crystal & space group & case & experiment & method & remark & result \\
\hline
TiPtSeSTe2 & P1 & - & - & MACE-MPA-0 (machine-learned potential) & doubtful: it includes the strain energy of another functional's geometry & mixing enthalpy with respect to Cm TiPtSe$_2$Te$_2$ and Cm TiPtS$_2$Te$_2$ 2.972 meV/atom \\
trigonal InAl$_5$P$_2$As$_4$ & P3m1, #156 & neutral In vacancy, calculated in a cell of 48 atoms & - & r2SCAN+SOC & doubtful: the moment doesn't fit the electron count, so bands are partly filled on this k-mesh & M$_{tot}$ per cell 1.238 μ_B; maximum local spin moment 0.331 μ_B; maximum magnitude of the site-projected orbital moment 0.001 μ_B \\
ErCrO3 & Pnma & (100) surface, 5.5 Å film & bulk ErCrO3 (Pnma): band gap 3.28 eV (powder, UV-Vis diffuse reflectance) & SCAN+rVV10 & - & theoretical energy band gap 0.79 eV \\
Tl3TaS3Se & R3m & In substituting for Tl, 1 in 12 & - & HSE06 & - & theoretical width of the largest electronic gap close to E$_F$ 2.819 eV; theoretical HOMO-LUMO gap 2.819 eV \\
tetragonal Ca-La-Zr compound CaLa$_{13}$Zr$_2$ & P4/mmm, #123 & two widely spaced dopants & - & r2SCAN & - & shortest Ca···Ca pair distance d$_{min}$ 7.325 Å \\
tetragonal Ir-Pt compound IrPt(100) surface & P4/nmm, #129 & 6.8 Å thick film & - & r2SCAN & - & average nearest-neighbor distance 2.606 Å; separation of the film's two opposite outermost atomic planes 5.255 Å; shortest interatomic distance 2.576 Å \\
trigonal cesium mercury bismuth fluoride (CsHgBiF$_6$) & P312, #149 & (11$\bar{2}$0) facet, 12.5 Å thick film & - & r2SCAN+D4 & - & surface energy per unit area 0.17 J/m^2 \\
monoclinic copper tin gallium oxide (CuSn$_2$GaO$_4$) & C2/m, #12 & (100) facet, 11.3 Å thick film & - & mBEEF & - & ionization potential 4.84 eV \\
InGa4As4Sb & Imm2 & (100) surface, 4.1 Å film & - & r2SCAN & - & ionization potential 5.11 eV \\
orthorhombic Ti-Co-Ni compound Ti$_2$CoNi & Amm2, #38 & - & - & optB88-vdW & - & D(E) averaged from about 0.4 eV below to about 0.4 eV above E$_F$ 0.913 states/eV per atom \\
PtZn3 & Pmmn & (100) surface, 4.4 Å film & - & HSE06 & - & workfunction 4.37 eV \\
triclinic cesium tin gallium fluoride (CsSnGaF$_6$) & P1, #1 & neutral interstitial F, calculated in a cell of 27 atoms & - & PBEsol & - & largest atomic shift in the host crystal 0.266 Å \\
orthorhombic tantalum niobium nickel silicide (TaNbNi$_2$Si$_2$) & Pmn2$_1$, #31 & - & - & HISS & - & theoretical energy band gap 0.00 eV \\
orthorhombic titanium vanadium nitride (TiV$_3$N$_2$) & Imma, #74 & - & - & GFN1-xTB (tight binding) & - & maximum phonon frequency at Γ (simulation cell) 534.4 cm-1 \\
ScPd2In7 & I4/mmm & (100) surface, 6.8 Å film & - & BEEF-vdW & - & D(E) averaged from about 0.2 eV below to about 0.2 eV above E$_F$ 0.666 states/eV per atom \\
hexagonal Pd-Zn compound Pd$_5$Zn & P$\bar{6}$2m, #189 & neutral Pd vacancy (next to 9 Pd and 3 Zn), supercell size: 36 atoms, chemical potential limit: Pd-rich & - & PBEsol & - & E$_{form}$ 1.13 eV \\
Hg2Zn2SeTe3 & Pm & Cl substituting for Se (site 1 of 2), 1 in 4 & - & r2SCAN & - & lattice parameter along the a axis 7.608 Å; length of lattice vector b 4.425 Å; lattice constant c 14.74 Å; average bond length at the dopant site (4 nearest neighbors) 3.086 Å; relative change in mean atomic volume 1.218 % \\
Ti-In-Al compound Ti$_3$In$_3$Al$_2$ & - & film with its surfaces parallel to the (10$\bar{1}$0) planes, approximately 13 Å thick, indexed in the ordered unit cell, with Sn on the outermost Al sites & - & r2SCAN & - & D(E) averaged from about 0.2 eV below to about 0.2 eV above E$_F$ 0.626 states/eV per atom \\
zircon-type LuVO$_4$ & - & Ni at the vanadium position, 1/6 substitution & undoped LuVO4 (I41/amd): band gap 3.87 eV (luminescence excitation spectra) & HSE06 & doubtful & theoretical width of the largest electronic gap close to E$_F$ 0.894 eV \\
trigonal lithium radium iron fluoride (LiRaFeF$_6$) & P312, #149 & (11$\bar{2}$0) facet, 5.3 Å thick film & - & HSE06 & - & average nearest-neighbor distance 1.977 Å; separation of the film's two opposite outermost atomic planes 4.728 Å; shortest interatomic distance 1.855 Å \\
trigonal RbLiTeCl$_6$ & P312, #149 & - & - & PET-OMat-S (machine-learned potential) & - & atomic volume 32.4 Å^3/atom \\
orthorhombic lithium oxide (LiO$_2$) & Pbca, #61 & (001) facet, 7.4 Å thick film & - & vdW-DF3-opt1 & - & electron affinity χ 4.72 eV \\
stishovite (SiO$_2$) & P4$_2$/mnm, #136 & - & optical gap 8.75 eV (single crystal, 290 K, optical absorption threshold) & DD-r2SCANH & - & theoretical width of the largest electronic gap close to E$_F$ 9.676 eV; theoretical HOMO-LUMO gap 9.676 eV \\
monoclinic Zr$_6$C$_3$N$_2$(110) surface & C2/m, #12 & 14.1 Å thick film & - & r2SCAN & - & D(E) averaged from about 0.2 eV below to about 0.2 eV above E$_F$ 0.399 states/eV per atom \\